Simulation summary

DFT-PBEsol run on Hf2AlNbN4 (space group I-4m2) finished: elastic constant C33 = 621.0 GPa, elastic constant C44 = 132.3 GPa, Poisson's ratio (Hill average) = 0.247, longitudinal speed of sound in a polycrystal = 6.994 km/s, transverse speed of sound in a polycrystal = 4.054 km/s, elastic Debye temperature = 609.7 K
DFT-PBEsol run on GaAlSb2 (space group P-4m2) finished: elastic constant C33 = 81.18 GPa, elastic constant C44 = 38.19 GPa, Poisson's ratio (Hill average) = 0.260, Vickers hardness (empirical estimate) = 4.559 GPa, longitudinal speed of sound in a polycrystal = 4.365 km/s, transverse speed of sound in a polycrystal = 2.485 km/s [expt.: Al0.5Ga0.5Sb (alloy, F-43m): Knoop hardness 335 kgf/mm² (polycrystal)]
DFT-PBEsol run on InGaN2 (space group P-4m2) finished: elastic constant C33 = 220.1 GPa, elastic constant C44 = 105.0 GPa, Poisson's ratio (Hill average) = 0.298, Vickers hardness (empirical estimate) = 11.16 GPa, longitudinal speed of sound in a polycrystal = 6.228 km/s, transverse speed of sound in a polycrystal = 3.340 km/s
DFT-PBEsol run on D022 titanium trialuminide (space group I4/mmm) finished: elastic constant C33 = 228.3 GPa, elastic constant C44 = 99.69 GPa, Poisson's ratio (Hill average) = 0.175, longitudinal speed of sound in a polycrystal = 8.271 km/s, transverse speed of sound in a polycrystal = 5.191 km/s, elastic Debye temperature = 681.5 K [expt.: C33 217.5 GPa (tetragonal, single crystal), C44 92 GPa (tetragonal, single crystal), Poisson's ratio 0.18, Debye temperature 681 K (single crystal, 295 K, from elastic constants, ultrasonic velocities)]